crystal	space group	case	functional	remark	result	experiment
Zn₃S₂Se	P3m1, no. 156	-	DFT-PBEsol	-	hole mass (harmonic mean over directions) 0.364 m_e	-
Pt₄Pd	R3̄m, no. 166	-	DFT-PBE	-	density of states within about 0.2 eV of the Fermi level 1.888 states/eV per atom; shear modulus (Hill average) 52.94 GPa; Young's modulus (Hill average) 147.5 GPa; elastic constant C11 319.5 GPa; elastic constant C12 193.8 GPa; elastic constant C13 182.3 GPa	-
VMoSe₂Te₂	-	nanosheet	PET-OMAD-S (machine-learned potential)	-	energy of formation -0.45 eV/atom	-
NbSiC2	P63mc	-	PET-OMAD-S (machine-learned potential)	-	volume 12.2 Å³/atom	-
KNb4O5F	P4/mmm	-	DFT-PBEsol	-	density of states within about 0.4 eV of the Fermi level 0.236 states/eV per atom	-
GeHf₃O₈	C2, no. 5	-	DFT-PBEsol	-	volume 27.5 Å³/atom	-
FeSbS4	P-6m2	-	DFT-r2SCAN	-	density of states within about 0.2 eV of the Fermi level 0.400 states/eV per atom; spin polarisation near the Fermi level -10.17 %; largest spin moment on one atom 2.584 μB	-
Al2AsSb	P3m1	-	revPBE	-	bulk modulus 54 GPa	-
FeAlF₅	Immm, no. 71	+0.75% [010] uniaxial strain	vdW-DF2	-	volume 12.8 Å³/atom	unstrained FeAlF5 (Immm): volume 11.71 Å³/atom (diffraction)
PdNi	Imma	-	EAM (force field)	-	volume 13.2 Å³/atom	-
Mo3Cr3Sn2	R32	-	PET-OMat-S (machine-learned potential)	without LO-TO splitting	top optical phonon 247 cm-1	-
Re₂PtGa	Pmmm, no. 47	in the unit cell of Mn₂PtGa	DFT-r2SCAN	-	density of states within about 0.4 eV of the Fermi level 0.810 states/eV per atom	-
bismuth niobate (BiNbO₄)	Cmmm, no. 65	-	mBJ	-	mean electron mass 0.72 m_e	-
SrSnO3	R-3	-1% uniaxial strain along [0001]	DFT-PBE	-	calculated band gap 2.93 eV	unstrained SrSnO3 (Pnma): band gap 4.0 eV (approximate value)
Nb4CN3	P-3m1	-	MACE-MPA-0 (machine-learned potential)	-	energy of formation -0.89 eV/atom	-
ordered TiSi₀.₆₂₅Ge₀.₃₇₅	Pm, no. 6	(001) plane strained biaxially by +2%	SCAN	-	density of states within about 0.4 eV of the Fermi level 0.541 states/eV per atom	-
CuSnO2	-	sheet, +2% uniaxial strain along a shortest lattice vector, other dimensions held	DFT-PBEsol	doubtful	density of states within about 0.2 eV of the Fermi level 0.251 states/eV per atom; uniaxial stress, positive in tension 1.402 N/m	-
ordered Cd₀.₅Mg₁.₅SnO₄	Imm2, no. 44	+2.25% shear, axes [010] and [100]	DFT-PBEsol	-	energy relative to the unstrained cell 0.728 meV/atom; shear stress 0.843 GPa	-
ordered AgTa₀.₅Nb₀.₅O₃	R3, no. 146	-	DFT (LDA)	-	mean electron mass 0.57 m_e	-
SnSi2O6	C2	-1.5% uniaxial strain along [100]	DFT-PBEsol	-	energy relative to the unstrained cell 0.368 meV/atom; uniaxial stress, positive in tension -0.577 GPa	-
Cs₂Zn₃N₂Te	P6/mmm, no. 191	-	MACE-MPA-0+D3(BJ) (machine-learned potential)	without LO-TO splitting	top optical phonon 685 cm-1	-
VMo₃P₄	Pmm2, no. 25	+1% [001] uniaxial strain	DFT-PBE	-	longest distance from P to its first shell of neighbours 2.487 Å; mean transverse strain -0.239 %	-
ordered Sc₀.₅Ga₀.₂₅Al₀.₂₅N	Cm, no. 8	-	DFT-PBE	-	shortest distance from N to its first shell of neighbours 2.090 Å; longest distance from N to its first shell of neighbours 2.325 Å	-
ordered Ga₀.₅Al₀.₅As	P4/mmm, no. 123	-	WC	-	density of states within about 0.2 eV of the Fermi level 0.501 states/eV per atom; mean Fermi velocity 6.771 10⁵ m/s	-